At the HSE06 level, HgCd₂ZnS₃Se [Pm] shows a mean separation ⟨d⟩ between cadmium and its 4 closest neighbors of 2.562 Å and a mean separation ⟨d⟩ between zinc and its 4 closest neighbors of 2.426 Å. According to r²SCAN, Tl₂MgSiSe₄ [I4̄2m] (-1% biaxial strain in the (001) plane) has a calculated direct band gap of 1.023 eV. According to r²SCAN, CdCuCsS₂ [Cmme] has a calculated direct band gap of 2.578 eV. Experiment gives CaPdF6 (R-3) a volume of 14.18 Å³/atom (diffraction). At the optB88-vdW level, CaPdF₆ [R3̄] shows a volume per atom of 13.9 Å³ per atom. At the PBEsol level, Al₃CuSc₂ [P6̄m2] shows a mass density of 3.775 g/cc, a ⟨dNN⟩ of 2.669 Å, an a-axis lattice constant of 4.385 Å, a c-axis lattice parameter of 6.193 Å and a mean bond length between the Sc site and its 14 nearest neighbours of 2.986 Å. According to r²SCAN, SnCdAgNaS₄ [I4̄] has a mass density of 3.980 g/cc, a ⟨dNN⟩ of 2.487 Å, an a-axis lattice constant of 5.709 Å, a c-axis lattice parameter of 12.55 Å and a mean bond length between the Cd site and its 4 nearest neighbours of 2.561 Å. According to HISS, Zn₂Cd₃SSe₄ [R3m] has an effective mass of electrons of 0.14 m_0. According to PBEsol, Al₄PAs₂Sb [Pmm2] has a bulk modulus B0 of 70 GPa. At the r2SCAN-L level, B₂NP [P4̄m2] (at 4 GPa) shows a volume per atom of 8.5 Å³ per atom. At the LDA level, InLaN [P4/nmm] (remark: doubtful: it includes the strain energy of another functional's geometry) shows a formation enthalpy of -0.75 eV/atom. Experimentally, P (P-1) has a band gap of 1.9 eV (fibrous red phosphorus). At the r2SCAN+D3(BJ) level, white P [P-1] shows a calculated direct band gap of 3.250 eV. According to PBEsol, MnInCaF₆ [P312] has a magnetization M of 0.44 μB/atom. According to HSE06, Al₉RuMo₂ [P312] has a formation enthalpy of -0.29 eV/atom. At the LDA level, Ge2Sn3 [R3m] (+3% biaxial strain in the (0001) plane) shows a total energy per atom referenced to zero strain of 17.29 meV atom⁻¹ and a mean in-plane stress σ∥ (positive = tensile) of 3.160 GPa. At the HSE06 level, SnIn [P4/mmm] (+1% uniaxial strain along [100]) (remark: doubtful: the k-mesh, or the interpolation on it, may be too coarse; without LO-TO splitting) shows a highest optical phonon frequency at Γ of 78 cm⁻¹. At the r²SCAN level, TlCdCsCl₆ [P312] (-0.75% biaxial strain in the (0001) plane) shows an a-axis lattice constant of 6.754 Å, a c-axis lattice parameter of 7.921 Å, a mass density of 3.515 g/cc, a ⟨dNN⟩ of 2.711 Å, a shortest center-to-vertex distance in the Cs coordination polyhedron of 3.489 Å and a largest Cs–ligand distance in the first coordination shell of 3.489 Å. In the lab, SeO2 (P42/mbc) shows a refractive index of 1.76 (at 589 nm). At the HSE06+BSE level, SeO₂ (selenium dioxide) [P2₁2₁2₁] shows an exciton binding energy (lowest direct state) of 1.078 eV, an EX (lowest bright state) of 3.773 eV and an index of refraction at 589 nm (excitons included) of 2.192. At the PBEsol level, Rb₄SSe [R3̄m] shows a volume per atom of 39.8 Å³ per atom. According to SCAN, Ti2NiAg [Fm-3m] (on the lattice of Sc2NiAg) has a magnetization M of 0.72 μB/atom. According to GAM, BiTlLi₂O₄ [I4̄2m] (remark: doubtful: it relaxed to a cell whose proportions differ from the given one's by over 8%) has a bulk modulus B0 of 46 GPa. According to PBEsol+D3, CaCs₂Cl₄ [I4/mmm] has a volume per atom of 34.1 Å³ per atom. At the PET-MAD-S 1.6 (machine-learned potential) level, ZrMo₂CN₂ [P3m1] (on the lattice of Hf2ZrCN2) shows a frequency of the lowest Γ-point optical mode (negative values denote imaginary frequencies) of -82.21 cm⁻¹. When unstrained ScN (Fm-3m) is measured, the volume is 10.94 Å³/atom (diffraction). At the HSE06 level, cubic scandium nitride (-3% biaxial strain in the (110) plane) shows a volume per atom of 10.8 Å³ per atom. According to r²SCAN, MgLu2TiO6 [R-3] has a frequency of the lowest Γ-point optical mode (negative values denote imaginary frequencies) of 104.2 cm⁻¹. According to r²SCAN, Bi₄AsPSe₃S [Cm] has a mass density of 7.238 g/cc, a ⟨dNN⟩ of 2.606 Å, an a-axis lattice constant of 11.08 Å, a cell parameter along the b axis of 4.112 Å, a c-axis lattice parameter of 13.21 Å and a β (conventional cell) of 112.6 °. According to HSE06, Pt₃PdHf₂ [P4mm] (remark: doubtful: it includes the strain energy of another functional's geometry) has a formation enthalpy of -1.17 eV/atom. At the r²SCAN level, CuAsSe [Pnma] (remark: without LO-TO splitting) shows a highest optical phonon frequency at Γ of 263 cm⁻¹. At the PBEsol level, Al₂In₂As₃Sb [R3m] (+2% uniaxial strain along [1-100]) shows a frequency of the lowest Γ-point optical mode (negative values denote imaginary frequencies) of 28.77 cm⁻¹. At the HSE06 level, Rb₄Sn₃GeSb₂Bi₂ [Cm] shows an effective mass of electrons of 0.12 m_0. At the PBEsol level, Fr2Na3Br5 [C2/m] shows a total (electronic + ionic) dielectric constant of 6.6. According to r²SCAN, Cu₂NiSc₃ [P4/mmm] has a mean density of states in a window of roughly ±0.2 eV centred on EF of 0.671 states/eV per atom, a polarization-averaged intraband plasma energy of 5.208 eV, an unscreened plasma energy in the basal plane of 5.678 eV, an unscreened plasma frequency along c of 4.111 eV, a product of resistivity and electron mean free path, averaged over directions of 9.405 10⁻¹⁶ Ω m² and a product of resistivity and electron mean free path in the ab plane of 8.334 10⁻¹⁶ Ω m². According to rVV10, TeOH₂ [Pca2₁] has a frequency of the lowest Γ-point optical mode (negative values denote imaginary frequencies) of 56.63 cm⁻¹.